hybrid DFT (HSE06) gives SrCaPb2Te4 [Imma] (Imma order with 62% unlike pairs) an E − E(P2/m ordering) of -9.720 meV/atom.
DFT (PBEsol) gives C4NbW2Zr [Imma] (Imma ordering, 62% unlike pairs) a DOS near E_F (about ±0.4 eV) of 0.389 states/eV per atom, a highest Γ-point phonon frequency of the simulation cell of 755.0 cm⁻¹ and an E − E(P2/m ordering) of 52.14 meV/atom.
BEEF-vdW predicts that Al2CLa2Mn2 [C2/m] (ferromagnetic) has a DOS near E_F (about ±0.4 eV) of 0.870 states/eV per atom, a spin polarization around the Fermi energy of -35.70 % and a maximum site-projected spin moment of 1.815 Bohr magnetons.
PBEsol+DMFT predicts that CoPtRhV [Pmmm] has a largest local d moment surviving at long times in the paramagnet of 0.413 Bohr magnetons, a max. instantaneous d moment of 1.873 Bohr magnetons and a mass enhancement m*/m of 1.465.
DFT (PBEsol) gives Al5AsGa3P7 [R3m] (biaxially strained by +1.5% in the (0001) plane, cell otherwise fixed) a hole effective mass (harmonic mean over directions) of 0.311 m0, an energy difference ΔE with respect to the unstrained lattice of 5.667 meV/atom and an average in-plane normal stress (+ tensile, − compressive) of 2.935 GPa.
LAK predicts that ZrMo2SiC4 [P3m1] has a DOS near E_F (about ±0.2 eV) of 0.311 states/eV per atom.
rVV10 predicts that C6F2N4S2 [P2_1/c] (6 GPa) has a hole effective mass (harmonic mean over directions) of 2.159 m0.
PET-OMAD-S (machine-learned potential) predicts that CuLa2Si2 [C2/m] has a volume per atom of 21.6 A^3/atom.
DFT (PBEsol) predicts that Fe3Pt4In [Pmmm] has a Young's modulus (Voigt–Reuss–Hill average) of 225.1 GPa, a ν_H of 0.322, an isotropic aggregate V_P of 4.601 km/s, a polycrystalline transverse sound velocity of 2.356 km/s and a Debye temperature derived from elastic moduli of 323.1 K.
MACE-MPA-0+D3(BJ) (machine-learned potential) gives cubic K2TeBr6 [Fm-3m] (-3% uniaxial strain along [001]) a volume per atom of 34.0 A^3/atom. Experimentally, unstrained K2TeBr6 (Fm-3m) has a volume of 34.47 Å³/atom (diffraction).
DFT (r2SCAN) gives Fe5Al3 [Cmmm] (-1.5% uniaxial strain along [001]) (remark: doubtful: it relaxed to a cell whose proportions differ from the given one's by over 8%) a volume per atom of 12.4 A^3/atom.
r²SCAN+SOC gives TbYIn2Al4 [P4/mmm] a DOS near E_F (about ±0.2 eV) of 0.424 states/eV per atom, a maximum site-projected spin moment of 5.865 Bohr magnetons and a maximum absolute m_orb over all atomic sites of 0.420 Bohr magnetons.